Computed values

trigonal YAlSi2 (P-3m1) by PBEsol -> bulk modulus 86 GPa
orthorhombic ordered Mg0.5Zn0.5GaAlO4 (Imm2), ε_biax = -1.5% in the (001) plane, all other strains zero by HSE06 -> theoretical energy band gap 5.7 eV
monoclinic Lu2ScAlO6 (C2/m), uniaxial strain ε = -3% along [010] by PBEsol (remark: without LO-TO splitting) -> ω_max(Γ) 752 cm-1
W3MoS8 (Imm2) by r2SCAN+D3(BJ) -> theoretical energy band gap 1.0 eV [expt.: Mo0.25W0.75S2 (alloy, P63/mmc): optical gap 1.9 eV (1 layer, reflectance contrast at room temperature)]
ZrPt2In (P42/mmc) by r2SCAN+SOC (remark: doubtful: it includes the strain energy of another functional's geometry) -> ΔH_f -0.8 eV atom⁻¹
monoclinic Mo4WAl (C2/m), -2% equibiaxial strain in (001) by r²SCAN (remark: doubtful) -> strain energy per atom 17.95 meV atom⁻¹
MoCo3Si4 (R3), -3% biaxial strain in the (10-10) plane by PBEsol -> volume per atom 11 Å^3/atom
orthorhombic Tl2GeClBr3 (Immm) by r²SCAN -> volume per atom 33 Å^3/atom
orthorhombic UIrSi2 (Immm) by MS1 -> net magnetization 0.4 μB/atom
orthorhombic W4ReMo3Sn4 (Amm2), +0.75% equibiaxial strain in (100) by r2SCAN+SOC -> density of states within about 0.4 eV of the Fermi energy 0.401 states/eV per atom
triclinic MoCo3SiGe3 (P1), under an applied pressure of 2.5 GPa by r²SCAN -> a-axis lattice constant 4.647 Å, b 4.665 Å, lattice parameter c 4.675 Å, density ρ 8.502 g/cm3, ⟨d_NN⟩ 2.347 Å, shortest center-to-vertex distance in the Mo coordination polyhedron 2.433 Å
orthorhombic strontium peroxide (Pnma) by PBEsol -> hole conductivity effective mass (directional harmonic mean) 1.528 m_e
triclinic nitrogen dioxide (P-1), under an applied pressure of 4.5 GPa by LDA -> bulk modulus 44 GPa [expt.: NO2 (ionic nitrosonium nitrate, orthorhombic, Pna21): bulk modulus 45.2 GPa (298 K, Birch-Murnaghan fit, extrapolated to zero pressure, X-ray diffraction compression)]
trigonal Cd3Hg2ZnTe6 (P3m1), ε_biax = +2.4% in the (0001) plane, all other strains zero by r²SCAN (remark: doubtful: two programs disagree under PBEsol) -> strain energy per atom 10.39 meV atom⁻¹
CaIn2O4 (Fd-3m) by PBEsol -> bulk modulus 132 GPa
trigonal W2TiSiC4 (P3m1) by PBEsol -> elastic constant C33 346.0 GPa, elastic constant C44 46.63 GPa, Poisson's ratio ν_H in the Hill approximation 0.373, v_L (polycrystal) 5.953 km s⁻¹, transverse acoustic velocity v_T in polycrystalline form 2.676 km s⁻¹, θ_D from the mean sound velocity 391.8 K